Task: estimate the PBE+U result for Rb₂Co₂As₂O₇ [Imm2].
Answer: magnetization M 0.0 μB/atom

Task: estimate the PBEsol+U result for LaFe3B4O12 [R32] (+1.5% biaxial strain in the (0001) plane, other dimensions held) (remark: not the ground state).
Answer: magnetization M 0.8 μB/atom

Task: estimate the LDA result for CoAuCuIn [F-43m] (-1.2% biaxial strain in the (110) plane) (remark: doubtful).
Answer: magnetization M 0.1 μB/atom

Q: What does PBE give for MnPdPtNi [Pmmm] (at 16 GPa)?
A: The magnetization M is 1.2 μB/atom.

Q: What does r2SCAN give for AgVF₄ [C2/c]?
A: The magnetization M is 0.3 μB/atom.

Task: estimate the PBE result for LiCr₂InF₈ [I422] (-2.4% biaxial strain in the (001) plane).
Answer: magnetization M 0.7 μB/atom

Task: estimate the PBEsol result for a 2D slab of FeRhO₄ (on the lattice of FeCoO4).
Answer: magnetization M 0.5 μB/atom

Task: estimate the revPBE result for Sr₂HfRuO₆ [I4/m].
Answer: magnetization M 0.2 μB/atom

Q: What does PBEsol give for MgCoF4 [Cmmm]?
A: The magnetization M is 0.5 μB/atom.

Task: estimate the r2SCAN result for Co₇Ni [Pmm2] (-0.75% biaxial strain in the (001) plane).
Answer: magnetization M 1.6 μB/atom

Q: What does WC give for CrFe2B3 [Amm2]?
A: The magnetization M is 0.6 μB/atom.

Q: What does LDA give for Pt₂MnSe₃ [P-3m1] (on the lattice of Pt2HgSe3)?
A: The magnetization M is 0.8 μB/atom.

Task: estimate the r2SCAN result for Cr2S3 [R-3] (+2.4% uniaxial strain along [0001]).
Answer: magnetization M 0.0 μB/atom

Task: estimate the PBE+U result for Ca₄V₂O₉ [P6₃/m].
Answer: magnetization M 0.0 μB/atom

Q: What does PBEsol give for CuVOTe [P4/nmm] (-0.5% biaxial strain in the (001) plane)?
A: The magnetization M is 0.5 μB/atom.

As measured, Mn3Sn0.5Ge0.5C (alloy, Pm-3m) has a saturation moment per atom of 0.144 μB (1.8 K, isothermal magnetization M(H)).
Q: What does PW91 give for ordered Mn₃Sn₀.₅Ge₀.₅C [P4/mmm]?
A: The magnetization M is 0.6 μB/atom.

Task: estimate the LDA result for NaY₂FeO₆ [R-3] (+3% uniaxial strain along [0001]).
Answer: magnetization M 0.3 μB/atom

When MnNi2Sn (Fm-3m) is measured, the saturation moment per atom is 1.01 μB (Heusler, 10 K).
Q: What does PBEsol give for L21 MnNi₂Sn?
A: The magnetization M is 1.0 μB/atom.

Task: estimate the SCAN result for KMo₂O₄ [Fd-3m] (remark: not the ground state).
Answer: magnetization M 0.7 μB/atom

In the lab, unstrained Pd3Fe (Pm-3m) shows a saturation moment per atom of 1.147 μB (experimental moment per unit cell).
Task: estimate the PW91 result for L12 Pd₃Fe (+1.2% biaxial strain in the (001) plane).
Answer: magnetization M 1.1 μB/atom

Task: estimate the PBE result for MnB₃C [P2₁/c].
Answer: magnetization M 0.0 μB/atom

Task: estimate the PBE+U result for Li₆FeB₄O₁₀ [P-1].
Answer: magnetization M 0.2 μB/atom

Q: What does r2SCAN give for ScMn₂Sb₂ [P-3m1]?
A: The magnetization M is 0.0 μB/atom.

Task: estimate the PBE+D3(BJ) result for TiVS4 [P-3m1] (-2.4% biaxial strain in the (0001) plane, other dimensions held).
Answer: magnetization M 0.1 μB/atom